Ti$_2$ZnO (Cmcm, no. 63)
functional: DFT-r2SCAN
volume: 12 Å³/atom

SrPtIn (P$\bar{6}$2m, no. 189)
functional: DFT-PBEsol
volume: 24 Å³/atom

Mg$_2$Cd$_3$Se$_2$Te$_3$ (F222, no. 22)
functional: DFT-PBEsol
volume: 31 Å³/atom

InAl$_3$BAs$_5$ (R3m, no. 160)
functional: DFT (LDA)
volume: 22 Å³/atom

FeCoPt$_4$Ni$_6$ (Immm, no. 71)
functional: PET-OMat-S (machine-learned potential)
volume: 13 Å³/atom

CsMnBiCl6 (P312)
functional: DFT-HSE06
volume: 36 Å³/atom

Sc$_3$InGa$_2$Al$_4$N$_{10}$ (C2, no. 5)
functional: DFT-r2SCAN
volume: 12 Å³/atom

Sc6GaAl (Amm2)
functional: DFT-PBEsol
volume: 21 Å³/atom

Sr$_2$Y$_2$O$_5$ (C2/m, no. 12)
functional: DFT-PBEsol
volume: 16 Å³/atom

ErCuPb (P6$_3$mc, no. 186)
functional: DFT-r2SCAN
volume: 22 Å³/atom

Rh$_4$NiSi$_2$ (R$\bar{3}$m, no. 166)
functional: DFT-PBEsol
volume: 13 Å³/atom

Hf$_2$ZrPt$_3$Al$_3$ (Amm2, no. 38)
functional: PBEsol+SOC
volume: 17 Å³/atom

LuScO3 (Pnma)
functional: DFT-r2SCAN
volume: 12 Å³/atom

TaSe$_2$H (Cm, no. 8)
functional: PET-MAD-S 1.6+D3(BJ) (machine-learned potential)
volume: 17 Å³/atom

RhSb$_3$Se$_8$ (R$\bar{3}$m, no. 166)
functional: r2SCAN+D3(BJ)
volume: 25 Å³/atom

LaAgO (P4/nmm)
functional: MACE-MPA-0 (machine-learned potential)
volume: 21 Å³/atom

HfTi$_5$Zr$_2$O$_2$ (I4/mmm, no. 139)
functional: DFT-PBEsol
volume: 15 Å³/atom

SrZnSi (P$\bar{6}$m2, no. 187)
functional: PET-OMat-S (machine-learned potential)
volume: 24 Å³/atom

SrCuNiF$_6$ (C2, no. 5)
functional: DFT-PBEsol
volume: 14 Å³/atom

La5NO2SeS3 (Cm)
functional: DFT-r2SCAN
volume: 23 Å³/atom

BiIn$_2$Sb$_3$Te$_9$ (Cm, no. 8)
functional: rVV10
volume: 34 Å³/atom

Hg$_3$ZrSe$_2$Br$_6$ (P2$_1$/c, no. 14)
functional: DFT-PBEsol
volume: 30 Å³/atom
experiment: volume 29.88 Å³/atom (diffraction)

Cu2SiSe2S (Cmc21)
functional: DFT-r2SCAN
volume: 19 Å³/atom

Re8CrFeSi6 (I-42m)
functional: DFT-PBEsol
volume: 13 Å³/atom